* Sc2TeO6 (space group P42/mnm): HSE06 cell volume per atom 11.7 Å^3/atom
* Cd1 Li1 Na1 S4 Sn1 (space group P2/c): HSE06+D3 cell volume per atom 18.8 Å^3/atom
* N2 O1 Sc4 Si1 (space group P6₃/mmc): r2SCAN cell volume per atom 13.0 Å^3/atom
* Fe6 Mn6 O32 Zn11 (space group R3̄m): r2SCAN+U cell volume per atom 10.5 Å^3/atom
* In1 S3 Tl1 U1 (space group Cmcm): r2SCAN+rVV10 cell volume per atom 27.7 Å^3/atom
* PdHf11N16 (space group P2): r2SCANh cell volume per atom 11.0 Å^3/atom
* Ba1 In1 Ir1 Os1 Sc4 (space group Cmcm), spin-restricted: r2SCAN+rVV10 cell volume per atom 24.5 Å^3/atom
* Ca6 Ga18 La5 O6 S36 Tl1 (space group P1): HSE06 cell volume per atom 22.1 Å^3/atom
* NbIr3Zn2 (space group P-3m1): r2SCAN cell volume per atom 14.7 Å^3/atom
* C3 Ga1 Hf4 (space group R3̄m): r2SCAN cell volume per atom 14.3 Å^3/atom
* Sr2CoTaO6 (space group Fm-3m): r2SCAN cell volume per atom 11.7 Å^3/atom
* B2 O3 (space group P6̄2c): r2SCANh cell volume per atom 22.6 Å^3/atom [experiment: B2 O3 (P3121): volume = 9.05 Å³/atom (diffraction)]